Computed values

- CuRuSrSi2 (I-4m2, No. 119): MS2 calculated band gap 0.00 eV
- Ti4TaCo5 (P4/mmm): SevenNet-0 (machine-learned potential) (remark: without LO-TO splitting) highest optical phonon frequency at Γ 208 cm^-1
- ramsdellite TiO2, (100) biaxial strain, ε = -1.2%: r2SCAN average volume per atom 11.2 Å³ per atom [experiment: unstrained TiO2 (Pnma): volume 11.43 Å³/atom (diffraction)]
- Ga2ZnAu2 (P-3m1, No. 164), using the Pt2ZnGa2 cell parameters: optB88-vdW DOS near EF (about ±0.2 eV) 0.271 states/eV per atom
- CuAg2RbS2 (I4/mmm, No. 139), using the RbNa2CuS2 cell parameters: DD-r2SCANH calculated minimum direct band gap 2.364 eV
- ZrTiSe2Te2 (P3m1): r2SCAN+rVV10 DOS near EF (about ±0.2 eV) 0.298 states/eV per atom
- Al3Ga3TeSe2S3 (P31m, No. 157), (0001) biaxial strain, ε = -2%: HSE06+D3(BJ) lowest zone-center optical phonon frequency (negative if imaginary) 63.46 cm^-1
- Sr2LiAsO (P4/mmm, No. 123): PBEsol lowest zone-center optical phonon frequency (negative if imaginary) 74.31 cm^-1
- AlInPAs (Pmm2, No. 25), under uniaxial strain of -0.75% in the [001] direction: HSE06 lowest zone-center optical phonon frequency (negative if imaginary) 51.84 cm^-1
- BaLaCuO4 (I4mm), +1% biaxial strain in the (001) plane: PBEsol calculated band gap 0.00 eV
- SnMoTi2 (P4/mmm, No. 123): HSE06 lowest zone-center optical phonon frequency (negative if imaginary) 145.2 cm^-1
- CrS (P6_3/mmc, No. 194): PBEsol (remark: not the ground state) average volume per atom 13.4 Å³ per atom [experiment: volume 14.81 Å³/atom (diffraction)]
- NbZrCO (P4/mmm, No. 123): MACE-MPA-0 (machine-learned potential) (remark: without LO-TO splitting) highest optical phonon frequency at Γ 464 cm^-1
- SnGaCu (F-43m, No. 216): r2SCAN density 7.353 g cm⁻³, avg. NN distance rNN 2.644 Å, length of lattice vector a 6.106 Å, mean distance between the copper site and the 8 closest atoms 2.644 Å
- Cd2Cu2Ba2S5 (C2/m, No. 12): PBEsol (remark: doubtful) εs 16.5
- B11 AuTi (P4/nmm, No. 129), under uniaxial strain of +1.6% in the [001] direction: HSE06 DOS near EF (about ±0.2 eV) 0.391 states/eV per atom, mean carrier speed at the Fermi energy 5.702 10⁵ m/s, strain energy per atom 1.557 meV per atom, applied uniaxial stress (σ > 0 for tension) 1.703 GPa
- SrAg2S2 (I4/mmm): PBEsol average volume per atom 20.5 Å³ per atom
- AuPt2Mo (P4/mmm, No. 123), using the MoPt2Cu cell parameters: TPSS DOS near EF (about ±0.2 eV) 0.519 states/eV per atom, mean carrier speed at the Fermi energy 5.377 10⁵ m/s
- AgNb2Cl12 (P-1, No. 2): HSE06+D3(BJ) formation enthalpy -1.16 eV per atom
- AlHf2Si2 (Immm, No. 71), (010)-plane biaxial strain: +1.6%, cell clamped out of plane: r2SCAN lowest zone-center optical phonon frequency (negative if imaginary) 89.48 cm^-1
- AlBa2Te4 (P2_1/m, No. 11): r2SCAN formation enthalpy -1.42 eV per atom
- AuAg3 (P63/mmc): r2SCAN calculated band gap 0.00 eV
- RhScTe (F-43m, No. 216), (001) biaxial strain, ε = +0.75%: r2SCAN calculated minimum direct band gap 0.748 eV
- Ga3Al5As8 (P3m1): MS-PBEl calculated band gap 1.17 eV
- AuRu2Y3 (P4/mmm, No. 123), uniaxially strained by +3% along [100], zero transverse strain: r2SCAN+rVV10 DOS near EF (about ±0.2 eV) 0.521 states/eV per atom, strain energy per atom 10.43 meV per atom, applied uniaxial stress (σ > 0 for tension) 5.304 GPa
- AlInZnS4 (I-4, No. 82): PBEsol G_Hill 23.75 GPa, Young's modulus E in the Hill approximation 60.09 GPa, elastic stiffness c11 61.78 GPa, elastic stiffness c12 39.07 GPa, elastic stiffness c13 29.89 GPa
- BaAu2SiTe3Se (P1): HSE06 calculated band gap 1.40 eV
- GaTiN2 (P4/mmm, No. 123): LDA (VWN) DOS near EF (about ±0.4 eV) 0.353 states/eV per atom
- CaHgCl2 (R-3m), +2.25% shear strain between [0001] and [11-20]: WC calculated band gap 3.16 eV
- hcp Ir (P6_3/mmc, No. 194), (11-20) biaxial strain, ε = +2.4%: MEAM (force field) strain energy per atom 36.95 meV per atom, average in-plane normal stress (+ tensile, − compressive) 16.76 GPa
- AgPS (Pnma, No. 62), (001) biaxial strain, ε = -1.2%: PET-OMAD-S (machine-learned potential) lowest zone-center optical phonon frequency (negative if imaginary) 33.20 cm^-1
- InSn3O (Pm-3m, No. 221), (001) biaxial strain, ε = +1%: HSE06 (remark: without LO-TO splitting) highest optical phonon frequency at Γ 89 cm^-1